Computed values

Task: estimate the HSE06, as a correction to r2SCAN+rVV10 result for the (001) surface plane of HgGa₂Se₂S₂ [P4̄m2, no. 115].
Answer: HSE06 ionization potential of the most stable surface 7.06 eV and EA (HSE06) 5.83 eV

Task: estimate the HSE result for inverse trirutile Cr₂WO₆.
Answer: calculated bandgap energy 2.9 eV

Experimentally, Zr3N4 (Pnma) has a Young's modulus of 171.5 GPa (film, mean of five paired hardness and modulus readings).
Task: estimate the r²SCAN result for Zr3N4 [P63/m].
Answer: elastic shear modulus 48 GPa and Young's modulus (Y) 132 GPa

Task: estimate the r²SCAN result for LiFe₇Co₁₆Sn₇P [F4̄3m, no. 216].
Answer: calculated bandgap energy 0.0 eV

Task: estimate the r²SCAN result for Co₂Ni [Immm, no. 71].
Answer: enthalpy of formation 0.0 eV atom⁻¹

Task: estimate the HSE result for Tl₂TiO₅ [Pbam, no. 55].
Answer: calculated direct band gap 1.90 eV, calculated band gap with SOC 1.83 eV, D_calc 8.76 g/cm³ and E_hull (compound itself excluded from the hull) 4 meV atom⁻¹

Q: What does r2SCAN+rVV10 give for Mg₂IrGa [F4̄3m, no. 216]?
A: The cell volume per atom is 15 Å^3/atom.

Task: estimate the r2SCAN+rVV10 result for Ni2Pd4AgAu3 [Pmma].
Answer: elastic shear modulus 48 GPa and Young's modulus (Y) 131 GPa